Calculated properties

Q: What does the Wannier-Mott model (on r²SCAN's masses and permittivity) give for CuInGeSiAs4 [I-4]?
A: The Wannier exciton Bohr radius aX is 291.4 Å and the Wannier-Mott exciton binding energy is 0.002 eV.

Q: What does harmonic phonons in HSE06 (as a correction to r²SCAN's) give for La3NpO8 [Pm-3m] (element: Np)?
A: The lowest ω_opt(Γ) from HSE06 (< 0 if imaginary) is -148 cm-1, the HSE06 highest zone-center phonon frequency without the non-analytical correction is 645 cm-1, the HSE06 frequency of the lowest cell-doubling zone-boundary mode (imaginary modes shown as negative) is -194 cm-1, the wavenumber of the largest imaginary mode at the HSE06 level (written as negative, 0 if absent) is -194 cm-1 and the maximum phonon frequency (HSE06) is 645 cm-1.

Q: What does r²SCAN+D4 give for L-SbOF?
A: The cell volume per atom is 16.9 Å^3/atom.
Experiment gives SbOF (Pnma) a volume of 16.62 Å³/atom (diffraction).

Q: What does r²SCAN give for MgPdGa [Pnma]?
A: The integrated solar absorptance A_sol of an optically flat surface is 31 %, the LSPR quality factor −ε′/ε″ (λ = 633 nm) is 0.82, the optical reflectivity at a wavelength of 633 nm is 71 %, the T_vis (daylight, 10 nm thick film) is 31 %, the reflectance difference between polarizations at 633 nm is 6 points and the ratio of the second-largest to the largest principal plasma energy is 0.74.

Q: What does HSE give for LiCa2ScO4 [I4/mmm]?
A: The computed energy gap is 5.27 eV.

Task: estimate the r²SCAN+rVV10 result for TlBiTe2 [R-3m].
Answer: crystallographic density Dx 8.00 g cm⁻³, decomposition energy (negative if stable) -36 meV atom⁻¹ and cohesive energy 2.82 eV per atom
Experiment gives it a density of 8.06 g/cm³ (rhombohedral, experimental density).

Task: estimate the r²SCAN result for LiCuSe [Pca21].
Answer: crystallographic density Dx 4.76 g cm⁻³ and cohesive energy 3.37 eV per atom

Task: estimate the r²SCAN result for Pd2Sb2S5 [P-3m1].
Answer: net spin moment 0.00 μ_B/atom

Q: What does r²SCAN give for La3Te4 [I-43d]?
A: The formation energy from the elements is -1.86 eV per atom.

Q: What does HSE give for Sn2SbSF5 [Pm]?
A: The computed energy gap is 2.82 eV.

Q: What does r²SCAN give for ZnPt(CN)4 [P4_2/mcm]?
A: The electronic dielectric constant is 2.68, the frequency of the lowest-lying optic mode at the zone centre is 38 cm-1 and the max. Gamma-point phonon frequency (incl. LO/TO splitting) is 2292 cm-1.

Q: What does HSE give for spinel MgGa2O4?
A: The computed energy gap is 5.15 eV.

Task: estimate the r²SCAN result for Rb3TlF4 [Pm-3m].
Answer: electronic contribution to the dielectric constant from r2SCAN 2.48

Task: estimate the r²SCAN, quasi-harmonic to first order result for SnP3 [R-3m].
Answer: r²SCAN orientation-averaged coefficient of linear thermal expansion at 300 K 12.9 ×10⁻⁶ K⁻¹, r2SCAN average linear TEC in the range 300–1000 K 13.5 ×10⁻⁶ K⁻¹, mode-averaged Grüneisen parameter at 300 K calculated with the r²SCAN functional 0.97 and (∂P/∂T)_V at 300 K (r2SCAN) 1.67 MPa/K

Q: What does a calculation of effective masses (r²SCAN on HSE06's structure, without spin-orbit coupling) give for GaSbO4 [P2/c]?
A: The direction-averaged hole mass is 4.10 mₑ, the DOS effective mass of electrons mde is 0.24 mₑ, the electron effective mass in the lightest direction is 0.23 mₑ, the maximum directional electron effective mass is 0.26 mₑ, the energy separation to the next conduction band at the CBM is 3.87 eV and the density of states effective mass of holes mdh is 8.71 mₑ.

Q: What does r²SCAN+rVV10 give for Cs2AgPSe4 [C2]?
A: The crystallographic density Dx is 4.51 g cm⁻³, the decomposition energy (negative if stable) is 29 meV atom⁻¹ and the cohesive energy is 3.16 eV per atom.

Task: estimate the HSE result for K2Zr(BO3)2 [R-3m].
Answer: formation energy from the elements -2.73 eV per atom

Task: estimate the r²SCAN+rVV10 result for ZrTi2S6 [C2/m] (remark: without LO-TO splitting).
Answer: ω_max(Γ) 375 cm-1

Task: estimate the r²SCAN result for antiperovskite YPd3B.
Answer: crystallographic density Dx 8.81 g cm⁻³, decomposition energy (negative if stable) 150 meV atom⁻¹, cohesive energy 5.15 eV per atom and total DOS at the Fermi energy 0.47 per eV per atom

Q: What does r²SCAN give for ZnNi(CN)4 [Cccm] (remark: without LO-TO splitting)?
A: The ω_max(Γ) is 2262 cm-1.
As measured, ZnNi(CN)4 (P42/mcm) has a highest zone-centre phonon of 2214 cm⁻¹ (powder, Raman spectroscopy).

Task: estimate the GGA-PBEsol result for Ir2GeSi [P2_1/m].
Answer: crystallographic density Dx 13.66 g cm⁻³ and total DOS at the Fermi energy 0.53 per eV per atom

Task: estimate the r²SCAN+rVV10 result for K2VF7 [Cmme].
Answer: formation energy from the elements -3.06 eV per atom

Task: estimate the HSE06+D3 result for MgGeTe2 [R-3m].
Answer: net spin moment 0.00 μ_B/atom

Q: What does r²SCAN give for KLa2CuTeS3 [Cmcm]?
A: The cell volume per atom is 28.9 Å^3/atom.

Task: estimate the r²SCAN result for InNbS2 [R3m].
Answer: crystallographic density Dx 5.35 g cm⁻³, decomposition energy (negative if stable) 30 meV atom⁻¹, cohesive energy 4.70 eV per atom and total DOS at the Fermi energy 0.42 per eV per atom

Q: What does r²SCAN+rVV10 give for Bi2AuGeSe5 [P2/m]?
A: The frequency of the lowest-lying optical mode is 17 cm-1 and the max. Gamma-point phonon frequency (incl. LO/TO splitting) is 239 cm-1.

Q: What does PBEsol, at 300 K with vibrations give for PmErIn2 [Fm-3m]?
A: The PBEsol volume at 300 K including vibrational effects is 26.26 Å^3/atom.

Task: estimate the a learned potential, at 300 K with vibrations, on a structure that the potential relaxed and DFT didn't result for Zr3Si2 [P4/mbm].
Answer: MLIP atomic volume at 300 K with phonon contributions 18.55 Å^3/atom

Task: estimate the r²SCAN, of the electrons alone, at long wavelengths result for Na3(BF4)F2 [P2_1/m].
Answer: n_max − n_min 0.003 and optical refractive index 1.336

Q: What does rev-vdW-DF2 give for SiHCl [P2_1/m]?
A: The cell volume per atom is 20.4 Å^3/atom.

Q: What does r²SCAN+rVV10 give for HfBeB [P-6m2]?
A: The net spin moment is 0.00 μ_B/atom.

Q: What does r²SCAN give for BaNb3O7 [I-4m2]?
A: The crystallographic density Dx is 6.36 g cm⁻³, the decomposition energy (negative if stable) is 62 meV atom⁻¹, the cohesive energy is 6.66 eV per atom and the total DOS at the Fermi energy is 0.15 per eV per atom.